First-principles data

| formula | symmetry | system | theory | remark | result | lab value |
|---|---|---|---|---|---|---|
| ordered Hf0.5Zr0.5O2 | P-4m2 | uniaxial strain ∥ [110]: +2% | SCAN | - | calculated band gap E_g 4.6 eV | - |
| CuP2BiSe6 | P-31c | +1.5% axial strain along [11-20] at fixed cross-section | PBE+D3(BJ) | - | E_strained − E_unstrained 0.865 meV/atom; longitudinal stress in uniaxial tension (+) or compression (−) 1.080 GPa | - |
| Na3H6AsO7 | R3 | - | DFT-PBE | - | electron effective mass m* 0.50 m_0 | - |
| Cu6SnSb | Pmm2 | - | BLYP | doubtful: it relaxed to a cell whose proportions differ from the given one's by over 8%; without LO-TO splitting | top zone-centre optical mode 196 1/cm | - |
| In2PAs | P-4m2 | +2.25% uniaxial strain along [001] | DFT (LDA) | - | lowest optical phonon frequency at Γ (imaginary shown as negative) 58.21 1/cm | - |
| MoNbN2 | P3m1 | under an applied pressure of 10 GPa | DFT (r2SCAN) | - | D(E) averaged from about 0.4 eV below to about 0.4 eV above E_F 0.541 states/eV per atom | - |
| ScHfN2F | P-6m2 | - | DFT (LDA) | doubtful: it includes the strain energy of another functional's geometry | ΔE_f -1.9 eV/atom | - |
| CrN | I4/mmm | - | DFT-PBEsol | - | volume 8 A^3/atom | CrN (Fm-3m): volume = 8.92 Å³/atom (diffraction) |
| PtSn2 | Fm-3m | on the lattice of PtAl2 | WC | - | D(E) averaged from about 0.2 eV below to about 0.2 eV above E_F 0.292 states/eV per atom; ⟨v_F⟩ 7.511 10⁵ m/s | - |
| BeHg2Zn | P21 | -1% uniaxial strain along [001] | DFT-PBEsol | - | cell length a 4.719 Å; lattice parameter b 4.824 Å; c-axis length 6.300 Å; ρ 11.18 g cm⁻³; ⟨d_NN⟩ 2.432 Å; shortest bond length from Be to its first coordination sphere 2.363 Å | - |
| rutile SnO2 | P4_2/mnm | - | r2SCAN+rVV10 | - | calculated lowest direct bandgap 1.607 eV | band gap = 3.5 eV (n-type electrode) |
| CdSnO3 | R32 | +1% isotropic strain within the (11-20) plane | DFT-PBE | - | E_strained − E_unstrained 1.343 meV/atom; ⟨σ_∥⟩ (tension positive) 1.754 GPa | - |
| ordered Zn0.5Hg0.5La2Se4 | I-4 | +2% isotropic strain within the (001) plane | DFT-PBE | - | electron effective mass m* 0.41 m_0 | - |
| Cs2PbF6 | Fm-3m | - | DFT (r2SCAN) | - | electron effective mass m* 1.16 m_0 | - |
| Fe5Co4Pt | P4/mmm | - | MS2 | - | D(E) averaged from about 0.2 eV below to about 0.2 eV above E_F 0.548 states/eV per atom; spin polarisation of the electronic states near the Fermi level -50.35 %; max. atomic spin moment m_s 3.005 μ_B | - |
| vacancy-ordered double perovskite Cs2WCl6 | - | - | DFT-PBEsol | - | bulk modulus K 13 GPa | - |
| β-Si3N4 | - | relaxed from P63/m | HSE06@PBE | - | calculated band gap E_g 5.7 eV | Si3N4 (amorphous): band gap = 5.0 eV (stoichiometric) |
| Sr2ZrRuO6 | P4/mbm | uniaxial strain ∥ [110]: +2% | optB88-vdW | - | D(E) averaged from about 0.4 eV below to about 0.4 eV above E_F 0.435 states/eV per atom; E_strained − E_unstrained 3.098 meV/atom; longitudinal stress in uniaxial tension (+) or compression (−) 3.872 GPa | - |
| SnGe4S3Te2 | R3m | -3% uniaxial strain along [1-100] | DFT (LDA) | - | calculated band gap E_g 0.0 eV | - |
| VPtS4 | P2/m | - | r2SCAN+rVV10 | doubtful: it includes the strain energy of another functional's geometry | ΔE_f -0.7 eV/atom | - |
| Ga2BAs3 | Imm2 | -2% isotropic strain within the (010) plane | MACE-MPA-0 (machine-learned potential) | without LO-TO splitting | top zone-centre optical mode 390 1/cm | - |
| PbPdS2 | Imma | - | WC | doubtful: the gap is so narrow that the bands may be crossed or inverted | calculated lowest direct bandgap 0.174 eV | - |
| In4Ga3P6As | Cm | - | PET-OMat-S (machine-learned potential) | without LO-TO splitting | top zone-centre optical mode 343 1/cm | - |
| AuAg2Sb | P3m1 | - | PET-OMat-S (machine-learned potential) | - | lowest optical phonon frequency at Γ (imaginary shown as negative) 28.23 1/cm | - |